DFT results

[Stillinger-Weber (force field)] trigonal ordered CdS₀.₅Se₀.₅ (P3m1, #156), +3% uniaxial deformation along [0001], cell otherwise fixed: E(ε) − E(0) = 7.962 meV per atom, uniaxial stress (tension positive) = 3.193 GPa
[PBE] orthorhombic AsGaInSb (Pmm2, #25), shear strain of +4.5% between the [100] and [010] directions: calculated electronic band gap = 0.0 eV
[PET-OMat-S (machine-learned potential)] monoclinic Ge₇Se₆Te (C2/m, #12): enthalpy of formation = -0.2 eV/atom
[SevenNet-l3i5 (machine-learned potential)] orthorhombic Mn₃PtZn₄ (Cmmm, #65): frequency of the lowest Γ-point optical mode (negative values denote imaginary frequencies) = 57.88 1/cm
[PBEsol] orthorhombic ordered GaAs₀.₇₅Sb₀.₂₅ (Amm2, #38): enthalpy of formation = -0.2 eV/atom
[LDA] Mn3WP2As2 (Pm), +3.6% biaxial strain in the (001) plane, other dimensions held: density of states N(E) averaged over approximately EF ± 0.2 eV = 0.563 states/eV per atom, electron spin polarization in an energy window around EF = -22.03 %, largest local magnetic moment (spin contribution) = 2.072 Bohr magnetons
[PBEsol] monoclinic GeN₄Si₂ (P2₁/m, #11), +0.5% (010) biaxial strain: calculated electronic band gap = 3.6 eV
[rev-vdW-DF2] monoclinic ReTe₄W (Cm, #8): V/N = 26 Å3/atom
[PBEsol] vacancy-ordered double perovskite Cl₆Rb₂W (Fm-3m, #225): density of states N(E) averaged over approximately EF ± 0.2 eV = 1.151 states/eV per atom, arithmetic mean of the Voigt and Reuss shear moduli = 7.56 GPa, polycrystalline Young's modulus (Hill) = 19.32 GPa, elastic constant C11 = 21.83 GPa, elastic constant C12 = 10.80 GPa, elastic constant C44 = 9.34 GPa
[LDA] chalcopyrite CdGeAs2 (I-42d), +1.5% biaxial strain in the (001) plane, other dimensions held (remark: without LO-TO splitting): highest optical phonon frequency at Γ = 254 1/cm; vs observed: CdGeAs2 (I-42d): highest zone-centre phonon = 274 cm⁻¹ (at room temperature, by Raman scattering, on a slice of an ingot)
[PET-MAD-S 1.6 (machine-learned potential)] cubic Y (Im-3m, #229), under 6 GPa pressure: enthalpy relative to hcp = 104.8 meV per atom
[rev-vdW-DF2] trigonal NbRe₃S₅Se₃ (P3m1, #156): density of states N(E) averaged over approximately EF ± 0.4 eV = 0.797 states/eV per atom
[EAM (force field)] trigonal AgAlCu (P3m1, #156), +1.2% axial strain in the [0001] direction: V/N = 15 Å3/atom
[PBE] tetragonal B₂Co₅CrMg₂ (P4/mbm, #127): magnetic moment per atom = 0.1 Bohr magnetons per atom
[PBE] Cs2AgInCl6 double perovskite (Fm-3m), at 1 GPa: calculated lowest direct bandgap = 0.971 eV
[rVV10] PbSiSb2 (R3m), at 2 GPa: V/N = 30 Å3/atom